Computed values

compound & symmetry & method & computed Eg^dir (with SOC) [eV] & lab value \\
\hline
PbAgTl2Br5 & Cmc21, orthorhombic & r2SCAN+rVV10 & 2.23 & - \\
ULu2Ba3O9 & P-3m1, trigonal & r2SCAN & 1.54 & - \\
Sc2Te2S2O13 & P-1, triclinic & r2SCAN & 4.19 & - \\
InHg2RbF8 & P-1, triclinic & r2SCAN & 2.88 & - \\
YTa3Se6 & P6322 & r2SCAN & 0.67 & - \\
ordered Hg0.5Zn0.5S & Pmn21, orthorhombic & r2SCAN & 0.88 & - \\
CsAuI4O12 & C2, monoclinic & r2SCAN & 2.66 & band gap = 2.6 eV \\
BaLaAuO3 & Cmcm & r2SCAN & 2.67 & - \\
Sr2CeHfAs4 & P2/m & r2SCAN+rVV10 & 0.31 & - \\
BiBa6Sb2Br3 & C2/m, monoclinic & r2SCAN+rVV10 & 0.74 & - \\
Ca2SrTe3 & P-3m1, trigonal & r2SCAN+rVV10 & 2.69 & - \\
AgHfO(PO4) & C2/c & r2SCAN & 3.31 & - \\
SnSb6Te10 & R-3m, rhombohedral & r2SCAN+rVV10 & 0.08 & - \\
ullmannite-type IrBiSe & - & r2SCAN & 1.07 & - \\
Ba2K4GeSb4 & Cc, monoclinic & r2SCAN+rVV10 & 0.28 & - \\
HfMgTl2O6 & R3, rhombohedral & r2SCAN & 1.46 & - \\
K3CsSb2O5 & Cm, monoclinic & r2SCAN & 3.36 & - \\
lead sesquioxide & Cmcm, orthorhombic & r2SCAN+rVV10 & 1.38 & - \\
α-Hg3K2Ge2S8 & - & r2SCAN+rVV10 & 2.27 & - \\
Zn2HgRb3F9 & P-3m1, trigonal & r2SCAN & 3.04 & - \\
Pt2SnO6 & C2/m & r2SCAN+rVV10 & 2.15 & - \\
CsRb2AlSb2 & Ibam & r2SCAN+rVV10 & 0.82 & - \\
HfNa2Br6 & P-31m, trigonal & r2SCAN+rVV10 & 3.52 & - \\
IrMgLiH6 & P-43m, cubic & r2SCAN & 4.05 & - \\